DFT results

[r²SCAN] MnCrVSe3 (Cc): maximum altermagnetic splitting ΔE_max = 0.37 eV, average AM spin splitting = 0.068 eV, energy of the lowest non-altermagnetic order relative to the lowest altermagnetic order = 0.0 meV per magnetic atom
[r2SCAN+rVV10] Pb3PO2F7 (Pm): density = 7.22 g/cm3, energy relative to competing phases = 25 meV atom⁻¹, cohesive energy (E_coh) = 4.44 eV atom⁻¹
[r²SCAN] Fe3Co4Si (P4/nmm): net spin moment = 1.9 μB per atom
[r2SCAN+U] MnF3 (P6/m): energy relative to competing phases = 17 meV atom⁻¹
[r2SCANh] SrMgTiO4 (I-4): net spin moment = 0.0 μB per atom
[r²SCAN] TlNpO3 (P4/mbm): density = 9.94 g/cm3, energy relative to competing phases = 43 meV atom⁻¹, cohesive energy (E_coh) = 5.55 eV atom⁻¹
[r²SCAN] Li7NH4 (I4/mmm): density = 1.08 g/cm3, energy relative to competing phases = 107 meV atom⁻¹, cohesive energy (E_coh) = 2.45 eV atom⁻¹
[HSE06] Na2PdCl6 (Fm-3m): calculated bandgap energy = 2.0 eV
[r²SCAN] stannite-type Cu2ZnGeSe4: formation enthalpy = -0.4 eV atom⁻¹
[r2SCAN+rVV10] V2ReO6Cl2 (P-3m1): calculated bandgap energy = 0.0 eV
[a Pourbaix diagram (r2SCAN, with tabulated energies of ions and oxides)] CsMo3Se3 (P6_3/m): proportion of atoms other than O and H forming aqueous or gaseous species at 0 V and pH 0 = 36 %, PBR based on oxygen-containing solid products (pH 0, 0 V) = 0.0, ΔG_pbx (pH 0, 0 V) = 0.43 eV atom⁻¹
[HSE06] Ba2BiAcO6 (Fm-3m): calculated minimum direct band gap = 4.06 eV